First-principles data

r²SCAN gives W7Ti (Im-3m, #229) a Wulff-shape surface energy Σγ_hkl A_hkl/ΣA_hkl of 3.51 J m⁻², a Wulff shape flatness of 1, a Wulff shape elongation of 1, an ECS sphericity of 0.96 and an energy of formation of a 5 nm nanocrystal of 0.374 eV atom⁻¹.
r²SCAN gives the Zn4Au (121) surface (I4/m, #87) a workfunction of 4.55 eV.
HSE06 with spin-orbit coupling where it matters, at 300 K gives BeCu2SiTe4 (I-42m, #121) a HSE06 density-of-states hole mass mdh of 0.28 m0.
HSE predicts that CaCu2O4 (I41/a) has an enthalpy of formation of -1.24 eV atom⁻¹.
r²SCAN gives a (111)-oriented surface of Hf2N (dihafnium nitride) (P4_2/mnm, #136) (remark: on the Hf3N side of (111), with the saddle 3.12 eV below the gas) an energy barrier for dissociating gaseous N2 on the surface (r²SCAN) of 0.00 eV.
r²SCAN+rVV10 predicts that Cd6Ag6Ca (Immm, #71) has a Wulff shape elongation of 1.01, a Wulff shape flatness of 1.04, an area fraction of the dominant facet family in the Wulff shape of 15 %, a Wulff-shape surface energy Σγ_hkl A_hkl/ΣA_hkl of 1.035 J m⁻², an energy of formation of a 5 nm nanocrystal of 0.025 eV atom⁻¹ and an ECS sphericity of 0.97.
r²SCAN+rVV10 gives NaIn2PSe2 (I-4m2) an enthalpy of formation of -0.75 eV atom⁻¹.
r²SCAN+rVV10 predicts that Fe4Zr3Si4 (Immm, #71) has a shear modulus G of 99 GPa and a Young's modulus (Y) of 244 GPa.
r²SCAN predicts that GaNiLu (Pnma, #62) has a magnetic moment of 0.00 μB per atom.
r²SCAN+rVV10 gives Ga2Mg3Se6 (P1, #1) a D_calc of 4.06 g/cm³, an energy above the lowest-energy combination of other phases of 42 meV per atom and a cohesive energy of 3.60 eV atom⁻¹.
r²SCAN gives RuBa2O3 (Immm, #71) a calculated band-gap energy of 0.39 eV.
r²SCAN predicts that Zr2TiO6 (P42/mnm) has an enthalpy of formation of -3.54 eV atom⁻¹.
r²SCAN with the RPA's correction gives NiCo3 (P6_3/mmc, #194) a RPA-corrected average energy of a set of vacancies of 2.07 eV.
r²SCAN+rVV10 predicts that CuLaBaTe3 (Pnma, #62) has an enthalpy of formation of -1.53 eV atom⁻¹.
r²SCAN gives Ru5MgSc6 (Immm, #71) an average volume per atom of 17.0 Å^3/atom.
r²SCAN+rVV10 predicts that LiAlMo2O8 (P-1) has a m*_DOS,e of 14.69 m0, a m*_DOS,h of 9.32 m0, a minimum energy separation to the next conduction band for states near the CBM of 0.04 eV, an electron effective mass in the lightest direction of 11.90 m0, a largest principal value of the conduction-band effective mass tensor of 38.85 m0 and an energy separation between the CBM and the opposite-spin conduction band edge of 0.00 eV.
r²SCAN+rVV10 gives padmaite (PdBiSe) a D_calc of 9.71 g/cm³, an energy above the lowest-energy combination of other phases of -32 meV per atom, a cohesive energy of 3.65 eV atom⁻¹ and a N(EF) of 0.39 per eV per atom. In experiments on it, the density is 9.86 g/cm³ (padmaite).
an optimally tuned hybrid (PBE-based) gives Ag2ZnSiTe4 (I-4) a tuned fraction of short-range exact exchange of 31.9 % and a position variance ⟨r²⟩ − ⟨r⟩² of the tuning Wannier function of 3.14 Å².
HSE predicts that CdAs2O6 (cadmium metaarsenate) (P-31m, #162) has a calculated smallest direct gap of 4.59 eV and a calculated band gap with SOC of 4.16 eV.
HSE gives Ga2GeTe (I-42d, #122) (carriers: electrons) a smallest HSE06-calculated vertical energy difference between the electron band and the next band near the CB edge of 0.48 eV and a minimum vertical separation between the two lowest conduction bands near the CBM (HSE06, up to 5 eV) of 0.48 eV.
r²SCAN gives H at an interstitial site (H_i) in AlNb4C2 (Cmcm, #63) a binding energy Eb of one inserted H atom of 0.22 eV, a lattice volume expansion due to a single hydrogen interstitial of 1.7 Å3 and a net cell magnetic moment change ΔM for one added H atom of 0.00 μB.
r²SCAN predicts that FeNiP (Pnma) has a bulk elastic modulus of 160 GPa.
r²SCAN+rVV10 gives PdMoZr2 (P4/mmm, #123) a surface energy γ of the lowest-energy face in its most stable termination of 1.73 J m⁻² and a work function ϕ of the energetically favoured termination of the easiest-to-form crystal face of 3.44 eV.
r²SCAN+U gives Li3FeO3 (Pnma) a shear modulus G of 46 GPa and a Young's modulus (Y) of 116 GPa.
r²SCAN+rVV10 predicts that a neutral Si vacancy in BeSiO3 (P21) (Si-rich) has an energy of formation of 12.38 eV.
a search for hops corrected in HSE06 (with a learned potential, which alone relaxed some or all structures) predicts that alpha-vanadium pentoxide (ion: O, by: vacancy, directions: 1) (remark: here with no correction for the supercell's size) has a V_O hopping barrier E_mig for the easiest percolating pathway at the HSE06 level of 1.54 eV.
r²SCAN gives the D019 Ir3W (10-13) surface a workfunction of 4.92 eV.
r²SCAN gives Pt2Ca3Ge3 (Cmcm, #63) a magnetic moment of 0.00 μB per atom.
vdW-DF-cx predicts that Bi2O2Se (I4/mmm) has an average volume per atom of 18.4 Å^3/atom. In the lab, it shows a volume of 18.49 Å³/atom (diffraction).
HSEsol gives Al15Ag16SbTe8Se24 (P1, #1) (remark: with spin-orbit coupling) an energy above the lowest-energy combination of other phases of 36 meV per atom.
r²SCAN predicts that β-SrCN2 (R-3m) has a shear modulus G of 13 GPa and a Young's modulus (Y) of 36 GPa.
r²SCAN gives a (120)-oriented surface of LiGaSe2 (lithium gallium selenide) (Pna2_1, #33) a surface formation energy of 0.43 J m⁻².